Al4 As2 N1 P1 in #111 / mBEEF / volume 18 Å^3/atom
Bi1 La1 Mg2 O6 in #148 / HSE06 / E_form -2.2 eV/atom
Ag1 Cl6 Cs2 Rh1 in #164, -1% biaxial strain in the (10-10) plane / r2SCAN / lowest Γ-point phonon frequency excluding acoustic modes (imaginary reported as negative) 39.99 cm⁻¹ / ⟨ε∞⟩ 3.199 / long-wavelength index of refraction (isotropic average) 1.789
C1 Ga1 Zr2 in #166 / PBEsol (remark: without LO-TO splitting) / highest-frequency Γ mode without LO–TO splitting 575 cm⁻¹
Ag1 As1 Cu1 O4 in #82, +3% shear strain between [100] and [001] / PBEsol / lowest Γ-point phonon frequency excluding acoustic modes (imaginary reported as negative) 71.73 cm⁻¹
Ge1 Pt1 Ti1 in #187 / PBEsol / room-temperature resistivity 36 μΩ-cm [observed: Ge1 Pt1 Ti1 (Pnma): resistivity = 1085 μΩ cm (polycrystal, 300 K, four-probe)]
As1 F5 K2 O1 in #107 / HSE06 / volume 16 Å^3/atom
Al1 La1 Mg1 Y1 in #216 / LDA / average DOS within approximately ±0.2 eV of the Fermi level 0.709 states/eV per atom / mean magnitude of the group velocity on the Fermi surface 2.682 10⁵ m/s / shear modulus (VRH average) 32.40 GPa / E_VRH 80.94 GPa / second-order elastic constant C11 73.83 GPa / second-order elastic constant C12 43.75 GPa
Ba2CuAu in R3m / PBEsol / ρ0λ averaged over transport directions 32.34 10⁻¹⁶ Ω m² / basal-plane resistivity scaling figure of merit (ρ0λ) 29.79 10⁻¹⁶ Ω m² / (ρλ)_c 39.02 10⁻¹⁶ Ω m² / ν_VRH 0.315 / polycrystalline longitudinal sound velocity 2.222 km/s / transverse wave speed cT in a polycrystalline solid 1.155 km/s
Ag3Cu in P4/mmm / MACE-MPA-0 (machine-learned potential) / volume 17 Å^3/atom
Cd4 Mg1 Te5 in #119 / PET-OMat-S (machine-learned potential) / volume 36 Å^3/atom
Bi1 Rb1 S1 Te1 in #160 / HSE06 / calculated minimum direct energy gap 2.075 eV
Al1 Nb1 O6 Pb1 Sr1 in #216 / HSE06 / volume 12 Å^3/atom
Nb1 Pt1 Si1 in #62, on the lattice of HfPtSi / LDA / calculated band gap 0.0 eV
Pt1 S6 Sn1 Zr1 in #156 / optPBE-vdW / volume 22 Å^3/atom
CaAl4O7 in C2/c / r2SCAN / Ca–neighbour distance averaged over the 5 closest atoms 2.364 Å
Ga8P4As3Sb in P3m1 / PBEsol / volume 22 Å^3/atom
CdZnSc4O8 in F-43m, on the lattice of CdZnIn4O8 / HSE06 / calculated minimum direct energy gap 4.454 eV
CsAlSe3 in Cc, +1.6% biaxial strain in the (001) plane / AM05 / volume 35 Å^3/atom
EuGe2-type BaSi2, -1.5% biaxial strain in the (10-10) plane / r2SCAN (remark: without LO-TO splitting) / highest-frequency Γ mode without LO–TO splitting 417 cm⁻¹ [observed: BaSi2 (orthorhombic, Pnma): highest zone-centre phonon = 486 cm⁻¹ (film, Raman microscopy)]
Cd1 Cu4 Sc1 in #216, +1.2% biaxial strain in the (110) plane / r2SCAN / volume 14 Å^3/atom
Nb1 O6 Sc1 Sr2 in #12, +3.6% shear strain between [001] and [010] / PBEsol / lowest Γ-point phonon frequency excluding acoustic modes (imaginary reported as negative) 18.85 cm⁻¹ / ⟨ε∞⟩ 4.991 / long-wavelength index of refraction (isotropic average) 2.234
Al1 C1 Sc3 in #194 / PBEsol / calculated band gap 0.0 eV
Hf1 Ni2 Si2 in #139 / PBEsol / room-temperature resistivity 12 μΩ-cm